Task: estimate the LDA result for tetragonal CaMg2NSb (P4/mmm).
Answer: median ħω of optical transitions 2.584 eV

Q: What does PBEsol give for CsLi2Au3Br6 (C2/m)?
A: The average volume per atom is 32.0 A^3/atom.

Q: What does HSE06 give for orthorhombic Ta4Cu (Fmmm) (remark: without LO-TO splitting)?
A: The highest Γ-point phonon frequency is 203 cm^-1.

Q: What does r2SCAN+D3(BJ) give for trigonal HfZr3SSe7 (P3m1) (remark: without LO-TO splitting)?
A: The highest Γ-point phonon frequency is 317 cm^-1.

Q: What does r2SCAN give for cubic spinel zinc germanate?
A: The average volume per atom is 10.3 A^3/atom.
Experiment gives Zn2GeO4 (R-3) a volume of 13.41 Å³/atom (diffraction).

Task: estimate the PBEsol result for CaRhO6I (P312).
Answer: static dielectric constant ε_0 11.0

Task: estimate the N12 result for tetragonal LuTiGe (P4/nmm).
Answer: average volume per atom 19.3 A^3/atom

Q: What does r2SCAN give for BaLi2HfSe3S (Cm)?
A: The electron effective mass m* is 0.83 m₀.

Q: What does MS0 give for trigonal GaB2NAs2 (P3m1) (at p = 6 GPa)?
A: The calculated smallest direct gap is 0.545 eV.

Task: estimate the PET-OMat-S (machine-learned potential) result for ScInAlGaN4 (Cm).
Answer: average volume per atom 10.9 A^3/atom

Q: What does AM05 give for tetragonal MgAg2SnS4 (P-42m)?
A: The average volume per atom is 23.8 A^3/atom.

Q: What does LDA give for triclinic KB3S5 (P1) (ε_[010] = -2.4%, uniaxial)?
A: The calculated band gap is 2.39 eV.

Task: estimate the LDA result for tetragonal Cs2MgTiTe4 (I-42m).
Answer: average volume per atom 35.6 A^3/atom

Task: estimate the PBEsol result for Lu2HfN3 (P-3m1) (on the lattice of Y2HfN3).
Answer: lowest ω_opt(Γ) (< 0 if imaginary) 87.04 cm^-1

Task: estimate the LDA result for trigonal Zr2ScAl9 (P-3m1).
Answer: ΔE_f -0.50 eV per atom

Task: estimate the rVV10 result for monoclinic BiRhI6 (C2) (ε_[100] = -2.25%, uniaxial).
Answer: strain energy 1.393 meV per atom and uniaxial stress (tension positive) -0.518 GPa

Task: estimate the mBJ result for B3 beryllium sulfide.
Answer: calculated band gap 4.36 eV
Experiment gives BeS (F-43m) a band gap of 5.5 eV.

Task: estimate the r2SCAN+D3(BJ) result for trigonal BGaAlP3 (P3m1).
Answer: average volume per atom 17.4 A^3/atom

Task: estimate the PBEsol result for Ba3Cd3SbAs2H3 (R3).
Answer: B_0 44 GPa

Task: estimate the rVV10 result for orthorhombic LuScO2BrCl (Pmm2).
Answer: B_0 38 GPa

Task: estimate the MACE-MPA-0 (machine-learned potential) result for monoclinic TaNbRuCu (P2/m).
Answer: average volume per atom 15.4 A^3/atom

Q: What does PET-OMat-S (machine-learned potential) give for chalcopyrite CuAlSe2 (I-42d) (+0.75% uniaxial strain along [110])?
A: The strain energy is 0.299 meV per atom and the uniaxial stress (tension positive) is 0.564 GPa.

Task: estimate the HSE06 result for cubic TiVMoRu (F-43m).
Answer: DOS within ~0.2 eV of E_F 0.671 states/eV per atom and Fermi-surface average of v_F 4.806 10⁵ m/s

Q: What does EAM (force field) give for monoclinic CoPt2Ni (P2/m) (under biaxial strain of -1.2% in the (001) plane)?
A: The strain energy is 4.169 meV per atom and the average in-plane stress (σ_xx + σ_yy)/2 (tensile > 0) is -4.413 GPa.

Q: What does r2SCAN give for cubic Ba2AlNbO6 (barium aluminum niobate) (Fm-3m) (uniaxial strain ∥ [111]: +2.4%, transverse dimensions constant)?
A: The average nearest-neighbor distance ⟨d_NN⟩ is 2.163 Å, the minimum first-shell distance around Al is 1.996 Å and the largest Al–ligand distance in the first coordination shell is 1.996 Å.

Q: What does PBEsol give for tetragonal MgPt2Ga (I4/mmm)?
A: The c13 is 135.0 GPa, the c33 is 230.1 GPa, the c44 is 76.78 GPa, the direction-averaged Drude plasma frequency is 6.844 eV, the ω_p (basal plane) is 5.266 eV and the Drude plasma energy ħω_p along the c axis is 9.224 eV.

Q: What does HSE06+D3(BJ) give for monoclinic ordered Bi2Te0.75S2.25 (Pm) (remark: doubtful: the cell and its end members may not have kept one structure)?
A: The mixing energy relative to Bi2S3 and Bi2Te3 in the Pnma structure is 21.22 meV per atom.

Task: estimate the HSE06 result for tetragonal TiZrTa2Si2 (I4mm).
Answer: DOS within ~0.2 eV of E_F 0.363 states/eV per atom

Task: estimate the AM05 result for rhombohedral Pt3Al (R-3m).
Answer: calculated band gap 0.00 eV

Task: estimate the optB88-vdW result for orthorhombic MgZrCo (Cmcm).
Answer: calculated band gap 0.00 eV

Q: What does HSE06 give for tetragonal Ca3Zn2Ga (P4/mmm)?
A: The calculated band gap is 0.00 eV.

Q: What does GFN1-xTB (tight binding) give for trigonal GeSi10C (P3m1) (under biaxial strain of -1% in the (0001) plane)?
A: The lowest ω_opt(Γ) (< 0 if imaginary) is 27.89 cm^-1.